crystal, symmetry, case, theory, volume [Å³/atom], measured
O6 Sb1 Te1 Tl1, P312, -1% biaxial strain in the (0001) plane, r2SCAN, 16.5, -
Al3 As2 B1 N2, P3m1, -, MACE-MPA-0 (machine-learned potential), 14.3, -
Ni1 Sn1, Pmmn, -, HSE06, 16.4, Ni1 Sn1 (P63/mmc): volume = 18.18 Å³/atom (diffraction)
Bi1 La1 Li2 Te4, P2/m, -, HSE06, 30.5, -
Al1 Co1 Zn1 Zr1, F-43m, -, r2SCAN, 14.7, -
RbAu3Si, R3m, -, HSE06, 23.7, -
Au2 Mn1, I4/mmm, -, HISS, 17.3, -
Cs1 H4 Pd1 Rb1, P-4n2, -, r2SCAN, 22.9, -